Calculated properties

Pt2Si in I4/mmm, +1% uniaxial strain along [110]
functional: PET-OMat-S (machine-learned potential)
E_strain: 1.038 meV/atom
applied uniaxial stress (σ > 0 for tension): 1.882 GPa

Cs2AgSbF6 in Fm-3m
functional: HSE06
strong-absorption onset (α = 10 μm⁻¹): 4.358 eV
589 nm reflectivity: 6.127 %
index of refraction n for 589 nm light: 1.658
589 nm extinction coefficient: 0.000
index of refraction n for 193 nm light: 1.137
193 nm extinction coefficient: 0.411

AsS in P6_3mc
functional: rev-vdW-DF2
calculated band-gap energy: 0.00 eV
measured: AsS (α-realgar, P21/c): band gap 2.4 eV

Fe3AlInSi3 in P-1, -2% biaxial strain in the (001) plane
functional: TASK
calculated band-gap energy: 0.19 eV

LaSrO2Br in I4mm
functional: revTPSS
calculated direct band gap: 3.373 eV

Cs2MgGeS4 in I-42m
functional: BLYP+D3
calculated band-gap energy: 2.50 eV

LaAlTeSe in Pm, -2.25% uniaxial strain along [010]
functional: r2SCAN
volume: 27.3 Å³/atom

Ca4SSe3 in Cmmm
functional: r2SCAN
heat of formation: -2.35 eV per atom

AlGa3S4Cl4 in Cm
functional: rVV10
electron band mass: 0.37 m_e

HfTaGaC in P-3m1
functional: r2SCAN
589 nm reflectivity: 46.90 %
index of refraction n for 589 nm light: 3.370
589 nm extinction coefficient: 2.508
index of refraction n for 193 nm light: 1.987
193 nm extinction coefficient: 2.020

TiZr2C2 in Immm, +1% biaxial strain in the (001) plane
functional: r2SCAN
volume: 14.7 Å³/atom

C7H7ClO4 in P-1, at 2 GPa
functional: PET-MAD-S 1.6+D3(BJ) (machine-learned potential)
volume: 8.9 Å³/atom
measured: C7H7ClO4 (P-1) at ambient pressure: volume 10.36 Å³/atom (120 K, diffraction)

CP2OSe2 in P2_12_12_1
functional: r²SCAN+D3(BJ)
volume: 23.3 Å³/atom

Ba2Mg4PdPt in Pm
functional: HSE06
calculated band-gap energy: 0.00 eV

Mg2YAsO6 in R3, R3 order with 23% unlike pairs
functional: mBEEF
relative energy vs. the R3 ordering with 100% heteroatomic pairs: 7.804 meV/atom

Mn3Sn in Fm-3m
functional: AM05
remark: not the ground state
net spin moment: 2.42 Bohr magnetons per atom

Mn2CSb in P63/mmc
functional: PET-OMat-S (machine-learned potential)
heat of formation: 0.06 eV per atom

SrNiHgGa2 in P4/mmm
functional: SevenNet-0 (machine-learned potential)
lowest ω_opt(Γ) (< 0 if imaginary): -78.86 cm⁻¹

MgZn5S6 in C222, -3% uniaxial strain along [001]
functional: r2SCAN
maximum distance from Mg to its first-shell neighbors: 2.416 Å
mean transverse normal strain: 1.181 %

Ta2Nb3 in I4/mmm
functional: LDA
volume: 17.2 Å³/atom

YCr2Ga2 in I4/mmm
functional: PBEsol
density of states within about 0.2 eV of the Fermi energy: 0.619 states/eV per atom
largest local magnetic moment (spin contribution): 2.243 μ_B

Mn4Ir3PtSn4 in P-43m, spins parallel
functional: PBEsol
net spin moment: 1.11 Bohr magnetons per atom

HfTiTe4 in P2/m
functional: v2-sregTM
density of states within about 0.2 eV of the Fermi energy: 0.333 states/eV per atom

Y2PdZnO6 in R-3
functional: PBEsol
second-order elastic constant C33: 106.7 GPa
second-order elastic constant C44: 33.06 GPa
νH: 0.343
longitudinal wave velocity of the polycrystalline aggregate: 5.227 km s⁻¹
transverse elastic wave velocity in the polycrystal: 2.554 km s⁻¹
Debye temperature from elastic wave velocities: 377.8 K